compound  space group  system  functional  result  expt.
O2Ti  I4/m, no. 87  nitrogen-on-oxygen substitution (2-fold site), 1/24 substitution  DFT-HSE06  computed largest spacing between adjacent energy levels near the Fermi level 2.124 eV; computed HOMO-LUMO energy gap ΔEHL 2.124 eV; total magnetization of the cell 1 Bohr magnetons; largest single-site spin moment (m_max) 0.575 Bohr magnetons  undoped O2Ti (anatase, I41/amd): band gap = 3.2 eV
Ag3PS4  Pmn21, no. 31  selenium-on-phosphorus substitution, 1/4 substitution  DFT-r2SCAN  computed largest spacing between adjacent energy levels near the Fermi level 1.504 eV; computed HOMO-LUMO energy gap ΔEHL 0.000 eV  undoped Ag3PS4 (Pmn21): band gap = 2.43 eV (powder, diffuse reflectance)